Calculated properties

| compound | space group | case | functional | remark | result | measured |
|---|---|---|---|---|---|---|
| BiO2 | C2/c | - | r2SCAN+rVV10 | - | volume per atom 14.0 Å3/atom | volume = 13.98 Å³/atom (diffraction) |
| Sb2O2(SeO4) | C2/c | - | r2SCAN+rVV10 | - | ε_STH − ε_VBM 1.27 eV; energy gain upon hole self-trapping 0.40 eV | - |
| Li3Cr3TiO8 | R-3m | - | r2SCAN+U | - | volumetric mass density 4.10 g cm⁻³; energy above the convex hull of competing phases 45 meV atom⁻¹ | - |
| Bi2Sn3O9 | P63/m | - | HSE | - | calculated Eg (direct) 3.98 eV; calculated Eg (with SOC) 3.95 eV; volumetric mass density 5.89 g cm⁻³; energy above the convex hull of competing phases 225 meV atom⁻¹ | - |
| TeSe | P1 | interstitial gallium | a hydrogen-like model (on r2SCAN+rVV10's band mass) | a hydrogen-like estimate | donor ionisation energy EC − ED calculated with HSE06 0.00 eV | - |
| Y8Rh5C12 (0 1 0) | C2/m | - | r²SCAN | - | γ_surf 1.77 J/m2 | - |
| Zr8Pd3In | P4/mmm | - | r²SCAN | - | volumetric mass density 7.77 g cm⁻³; energy above the convex hull of competing phases 24 meV atom⁻¹; atomization energy per atom 5.45 eV per atom; N(EF) 0.73 per eV per atom | - |
| Zr4Zn2O (1 0 0) | Fd-3m | - | r²SCAN | - | work function φ 3.77 eV | - |
| As2Te2S | R-3m | orbitals: As S Te | r2SCAN+D3 | - | calculated band gap Eg of an isolated single layer 1.11 eV | - |
| V20FeSi4C7 | Cmm2 | - | r²SCAN | the magnetic order is undecided | maximum magnetic moment on an individual atom 1.39 μ_B; magnetisation μ0M 0.05 T; unsigned degree of spin polarisation at EF 4 %; ferromagnetic stabilization energy relative to the lowest competing magnetic order -6 meV per magnetic atom | - |
| Co2FeGa | Fm-3m | - | r²SCAN | - | ΔEf -0.25 eV per atom | formation enthalpy = -103.2 kJ/mol (powder, 298 K, high-temperature direct synthesis calorimetry) |
| NbO(AsO4) | P4/n | - | r2SCAN+rVV10 | - | volume per atom 12.3 Å3/atom | - |
| Pb3GeO5 | P21 | - | HSE | - | ΔEf -1.31 eV per atom | - |
| Cu2CdGeTe4 | I-42m | - | r2SCAN+rVV10 | - | ΔEf -0.20 eV per atom | - |
| Sc3ZrO6 (1 0 -3) | P21/m | - | r2SCAN+rVV10 | - | γ_surf 1.68 J/m2 | - |
| NaGeSb | P63mc | - | r²SCAN | - | ΔEf -0.25 eV per atom | - |